Calculated properties

r²SCAN+D3 predicts that tetragonal Mn2Sb (space group P4/nmm) (remark: D3 may have made this false) has a magnetic moment of 0.29 μB per atom. When it is measured, the saturation moment per atom is 0.624 μB. vdW-DF-cx predicts that ilmenite NiTiO3 (space group R-3) has a volume of 9.9 Å³ per atom. As measured, it has a volume of 10.11 Å³/atom (diffraction). MS2 gives cubic Laves phase ScCo2 a lattice constant a of 6.857 Å. As measured, it has a = 6.921 Å (C15 Cu2Mg type). HSE06+D3 gives perovskite YTiO3 an isotropic shear modulus of 82.6 GPa, an isotropic Young's modulus of 218 GPa, an isotropic Poisson's ratio of 0.321, an elastic constant C11 of 331 GPa, an elastic constant C12 of 169 GPa and an elastic constant C13 of 177 GPa. BEEF-vdW gives α-V2O5 (space group Pmmn) a lattice constant a of 3.562 Å, a lattice constant b of 11.612 Å and a lattice constant c of 4.874 Å. In experiments on it, a = 11.51, c = 4.37 Å (single crystal, on the paper's own axes). r²SCAN0 predicts that K3B6O10Cl (space group R3m) (single point on the r2SCAN geometry) has a theoretical least direct gap of 7.99 eV. LDA predicts that sigma-Ta2Al (space group P42/mnm) has a volume of 16.3 Å³ per atom. MS2 predicts that spinel CdSc2S4 has a volume of 22.3 Å³ per atom. B3LYP predicts that BaCuTeF (space group P4/nmm) has a volume of 24.6 Å³ per atom. r2SCAN gives MgAl2O4 spinel (space group Fd-3m) a longitudinal speed of sound of 9.84 km/s, a transverse speed of sound of 5.48 km/s and a Debye temperature of 848 K. In the lab, it shows a longitudinal speed of sound of 9730 m/s (spinel, polycrystal), a transverse speed of sound of 5.502 km/s (spinel, single crystal, 298 K, natural ordered spinel, isotropic average from single-crystal elastic constants, resonant ultrasound) and a Debye temperature of 860 K. BLYP predicts that orthorhombic CuGeO3 (space group Pmma) (remark: it relaxed far from the starting structure; in its own antiferromagnetic order) has a magnetic moment of 0.00 μB per atom. r²SCAN0 predicts that LiF (space group Fm-3m) has an isotropic shear modulus of 61.2 GPa, an isotropic Young's modulus of 147 GPa, an isotropic Poisson's ratio of 0.201, an elastic constant C11 of 147 GPa, an elastic constant C12 of 49.2 GPa and an elastic constant C13 of 49.2 GPa. In experiments on it, the shear modulus is 45.8 GPa (single crystal, geometric mean [C44(C11-C12)/2]^1/2 from single-crystal stiffnesses), the Young's modulus is 110 GPa, the Poisson's ratio is 0.23 (polycrystal, 298 K), the C11 is 111.2 GPa (300 K) and the C12 is 46 GPa (293 K). r²SCAN0 gives Ca5(PO4)3F (space group P6_3/m) a theoretical least direct gap of 8.77 eV. PBE predicts that cubic EuTiO3 (remark: in its own antiferromagnetic order) has a magnetic moment of 0.00 μB per atom. Experimentally, EuTiO3 (perovskite, slightly tetragonal at low temperature, I4/mcm) has a saturation moment per atom of 1.346 μB (powder, SQUID magnetometry). DD-r²SCANH with spin-orbit coupling gives Tl3VS4 (space group I-43m) (on the r2SCAN+rVV10 structure) a theoretical band gap of 2.86 eV. When it is measured, the band gap is 1.8 eV. r²SCAN+D4 predicts that rock-salt RbBr (space group Fm-3m) (remark: without LO-TO splitting) has a highest zone-center phonon of 91 cm⁻¹. In experiments on RbBr (Fm-3m), the highest zone-centre phonon is 88 cm⁻¹ (film, far-infrared transmission). HSE06, corrected for spin-orbit coupling gives IrSb3 (space group Im-3) a theoretical least direct gap of 0.75 eV. B3LYP predicts that EuCdGeSe4 (space group Ama2) (on the r2SCAN+rVV10 structure) has a theoretical band gap of 1.71 eV. In the lab, it shows a band gap of 2.25 eV (orthorhombic). PBE gives cubic Rb2SnBr6 a volume of 37.0 Å³ per atom. vdW-DF3-opt2 gives β-LiAl (space group Fd-3m) a lattice constant a of 6.330 Å. Experiment gives LiAl (Fd-3m) a = 6.37 Å (δ, cubic). LDA predicts that CsCl-type LuPd (space group Pm-3m) has a lattice constant a of 3.348 Å. Experimentally, it has a = 3.415 Å (CsCl type). r²SCAN+D3 gives chalcopyrite CuAlSe2 a theoretical band gap of 1.59 eV. When it is measured, the band gap is 2.6 eV. vdW-DF-cx gives Heusler Ru2MnGa (space group Fm-3m) a volume of 13.0 Å³ per atom. PBE predicts that zinc-blende HgSe (space group F-43m) (remark: without LO-TO splitting) has a highest zone-center phonon of 110 cm⁻¹. In experiments on it, the highest zone-centre phonon is 133 cm⁻¹ (90 K, Raman scattering).